compound, symmetry, experiment, theory, remark, net spin moment [Bohr magnetons per atom]
LiTi2N3, Immm, -, r²SCAN, -, 0.00
RaBaH3, P21/m, -, r²SCAN, -, 0.18
Al3BC, P63/mmc, -, r²SCAN, -, 0.00
CaB2H6, R-3, -, r²SCAN, -, 0.00
Ta3Nb3BeSn2, P-62m, -, r²SCAN, -, 0.00
Os2Rh, Cmcm, -, r²SCAN, -, 0.00
Li2RhAl, Fm-3m, -, r²SCAN, -, 0.00
ThSiO4, I41/amd, -, r²SCAN, -, 0.00
KRh2As2, I4/mmm, -, r²SCAN, -, 0.00
K2Hg3Sn2F12, C2/m, -, r²SCAN+rVV10, -, 0.00
BaSrCu2, R3m, -, r²SCAN+rVV10, -, 0.00
Ca2MgN, R-3m, -, r²SCAN+rVV10, -, 0.00
Tl3HgBr4, P4/mmm, -, r²SCAN+rVV10, -, 0.00
rock-salt DySb, -, "saturation moment per atom = 5 μB (tetragonally distorted rocksalt, field-induced ferromagnetic, single crystal, 1.8 K, magnetisation)", r²SCAN+rVV10, 4f moments left out, 0.00
Li3AlGe, R3m, -, r²SCAN, -, 0.00
ZrTeI, Pmmn, -, vdW-DF3-opt2, -, 0.00
KNaGa2Al2, P4mm, -, r²SCAN, -, 0.00
Ba2Cd, I4/mmm, -, r²SCAN, -, 0.00
SrBeSi, P63/mmc, -, r²SCAN+rVV10, -, 0.00
LiCoNiAl4, P4/mmm, -, r²SCAN, -, 0.00
Hg2As3Br, C2/c, -, HSE06, -, 0.00
SrCu4Sb2, R-3m, -, r²SCAN, -, 0.00
Ge2Sb2Te, R-3m, -, r²SCAN+rVV10, -, 0.00
SrMgZnP2, P3m1, -, r²SCAN+rVV10, -, 0.00
Tl4ZnCl6, R-3c, -, r²SCAN, -, 0.00
K3TlF4, I4/mmm, -, HSE06, -, 0.00
LaPd3Be, Pm-3m, -, GGA-PBEsol, -, 0.00
Ti2Nb12Cu, I4/mmm, -, r²SCAN, -, 0.00
yavapaiite-type BaGe(PO4)2, C2/m, -, r²SCAN, -, 0.00
Ti2Si2SbTe, P4mm, -, r²SCAN, -, 0.00
Tb2(AsO4)(PO4), Pc, -, r²SCAN, 4f moments left out, 0.00
Sr2Cd3P, P-3m1, -, r²SCAN, -, 0.00